Simulation summary

| crystal | symmetry | system | measured | theory | remark | result |
|---|---|---|---|---|---|---|
| Ge3S5Te | No. 157 | - | - | rSCAN | - | calculated min. direct gap 0.747 eV |
| potassium gold telluride KAuTe | No. 216 | - | - | HSE06 hybrid DFT | - | formation energy per atom -0.45 eV per atom |
| cesium lanthanum oxide CsLaO2 | No. 166 | - | - | DFT (PBEsol) | - | V/N 20.6 Å³/atom |
| KLaTl2I6 | R3 | - | - | MS1 | - | V/N 50.7 Å³/atom |
| sodium thallium sulfide NaTlS | No. 156 | - | - | DFT-LDA | doubtful | electron band mass 0.37 m₀ |
| ZnAt2 | P42/nmc | - | - | r2SCAN+D4+SOC | - | hole effective mass m_h* harmonically averaged over directions 0.216 m₀ |
| magnesium mercury telluride Mg3HgTe4 | No. 215 | pressure: 8 GPa | - | DFT (PBEsol) | - | V/N 28.8 Å³/atom |
| NiCuSn4 intermetallic | No. 123 | shear strain of +3.6% between the [110] and [001] directions | - | r2SCAN meta-GGA | - | mean distance to the closest neighbouring atom 2.702 Å; shortest Cu–neighbor distance in the first coordination shell 2.737 Å; maximum first-shell bond length around copper 2.786 Å |
| gold tin bismuth antimonide Au3SnBiSb | No. 63 | - | - | r2SCAN-L | - | formation energy per atom -0.01 eV per atom |
| AgGaAl5 | P4/mmm | - | - | HISS+SOC | - | V/N 17.6 Å³/atom |
| titanium ruthenium germanide TiRuGe | No. 189 | - | - | r2SCAN+rVV10 | - | formation energy per atom -0.69 eV per atom |
| Si7C | No. 121 | - | - | r2SCAN meta-GGA | - | lattice constant a 5.173 Å; c-axis lattice parameter 10.24 Å; density 2.527 g/cm³; mean distance to the closest neighbouring atom 2.096 Å |
| Li2ClBr | P-4m2 | at 0.5 GPa | - | r2SCAN meta-GGA | - | static dielectric constant 4.5 |
| hcp Mn | - | - | Mn (I-43m): Debye temperature 485 K (polycrystal, from elastic constants, ultrasonic pulse sound velocities) | DFT (PBEsol) | - | θ_D from the mean sound velocity 589.1 K |
| GeSi10C | P3m1 | - | - | MACE-MPA-0 (machine-learned potential) | - | formation energy per atom 0.16 eV per atom |
| chalcopyrite ZnSiAs2 | - | pressure: 1 GPa | - | DFT (PBEsol) | - | lowest optical-branch frequency at the BZ center (negative for an imaginary mode) 70.65 cm⁻¹ |
| calcium cadmium iodide Ca2CdI6 | No. 12 | - | - | HLE17 | - | hole effective mass m_h* harmonically averaged over directions 0.963 m₀ |
| LiFe2IO6 | No. 146 | - | - | HSE06 hybrid DFT | - | V/N 11.5 Å³/atom |
| La3ZnIn2 | P4/mmm | +2.25% biaxial strain in the (001) plane | - | r2SCAN meta-GGA | - | lowest optical-branch frequency at the BZ center (negative for an imaginary mode) 57.85 cm⁻¹ |
| YScInN3 | I4mm | +1.6% biaxial strain in the (001) plane, other dimensions held | - | DSH | - | calculated band gap 1.92 eV |
| lanthanum yttrium copper sulfide LaYCu2S4 | No. 164 | (11-20) in-plane biaxial strain of +1.5% | - | WC | - | V/N 27.2 Å³/atom |
| BaSb2As2O11 | R-3m | - | - | MS0 | - | formation energy per atom -1.64 eV per atom |
| Ti2CS | No. 160 | in the Hf2CS lattice | - | SCAN | - | avg. Fermi velocity v_F 2.740 10⁵ m/s |
| Fe5Ga | Cmmm | +0.8% biaxial strain in the (001) plane | - | WC | - | magnetic moment per atom 1.87 Bohr magnetons per atom |